formula & space group & system & measured & functional & remark & result \\
\hline
lithium magnesium hydride (LiMgH3) & R32 & - & - & DFT-HSE06 & - & calculated band gap 5.02 eV \\
lithium barium lead sulfide (Li2BaPbS4) & I-42m & - & - & DFT-HSE06 & - & calculated least direct gap 2.40 eV \\
defect chalcopyrite Ga2ZnSe4 & - & - & - & r²SCAN+rVV10 & - & formation energy -0.76 eV per atom \\
Nd2O2Te & I4/mmm & - & - & DFT-r2SCAN & 4f levels left out & calculated band gap 1.97 eV \\
anatase TiO2 & I41/amd & - & band gap 3.2 eV (anatase, bulk value) & DFT-HSE06 & - & calculated band gap 3.62 eV \\
ZnInIO6 & P42nm & - & - & r²SCAN+rVV10 & - & density 6.42 g/cm³; cohesive energy 3.65 eV/atom \\
MgTe–ZnTe alloy (10% ZnTe) doped with N to 10^15.6 cm⁻³, grown at 600 °C, anion share 0.7 and a hydrogen partial pressure of 10^0 bar, with a post-growth anneal at 600 °C & - & - & - & r²SCAN & - & log10 of the holes per cm³ 15.47; supersaturation -0.120 eV \\
terbium erbium hydride (TbErH4) & P4/mmm & - & - & DFT-r2SCAN & 4f moments left out & magnetic moment 0.00 μB per atom \\
calcium gold silicide (CaAuSi) & P-6m2 & (11-21) surface & - & DFT-r2SCAN & - & work function 3.67 eV \\
LiI·H2O & Cmcm & - & LiH2IO (Pm-3m): formation enthalpy -590.5 kJ/mol (powder, 298.15 K, National Bureau of Standards evaluation of thermochemical measurements) & DFT-r2SCAN & - & formation energy -1.22 eV per atom \\
La-Th-Ir compound LaThIr2 & Pmmn & - & - & DFT-PBE & - & magnetic moment 0.00 μB per atom \\
CdCl2-type CdBr2 & R-3m & - & optical gap 4.96 eV (lowest exciton absorption band) & r²SCAN+rVV10 & - & calculated band gap 3.38 eV \\
zirconium copper germanide (ZrCu2Ge2) & I4/mmm & - & - & DFT-r2SCAN & - & formation energy -0.32 eV per atom \\
Hg3Te2Cl2 & I213 & - & band gap 2.63 eV (295 K, absorption edge) & DFT-HSE06 & - & calculated band gap 2.95 eV \\
Si: the Si(001) surface with 1 O, 1 Si and 1 H added, structure 154264 & - & - & - & DFT-r2SCAN & - & energy from the start -0.68 eV \\
LaKSiSe4 & P2_1 & - & - & DFT-HSE06 & - & calculated band gap 2.99 eV \\
Li-Ba-Ni compound Li4BaNi & P4/nbm & - & - & DFT-r2SCAN & - & magnetic moment 0.00 μB per atom \\
AgAuBe68 & P3 & - & - & DFT-r2SCAN & - & magnetic moment 0.00 μB per atom \\
calcium cobalt aluminum silicide (CaCo2Al3Si4) & P-3m1 & - & - & DFT-r2SCAN & - & formation energy -0.32 eV per atom \\
Nb-doped WS2 (10^20.55 cm⁻³) grown at 1100 °C with an anion share of 0.88 & - & - & - & HSE06 defect energies with mass action & - & log10 of the holes per cm³ 20.55; supersaturation -0.112 eV \\
YTeCl & P2_1/m & - & - & vdW-DF-cx & - & density 4.19 g/cm³ \\
CuAlI4 & I-4 & - & - & r²SCAN+rVV10 & - & formation energy -0.58 eV per atom \\
GaInO2Cl2 & P2/c & - & - & r²SCAN+rVV10 & - & density 4.53 g/cm³; energy above competing phases 66 meV/atom; cohesive energy 4.08 eV/atom \\
Ir8U4Si8H & Fmm2 & nonmagnetic calculation & - & DFT-r2SCAN & - & density 13.97 g/cm³; cohesive energy 6.41 eV/atom; states at Fermi level 0.89 per eV per atom \\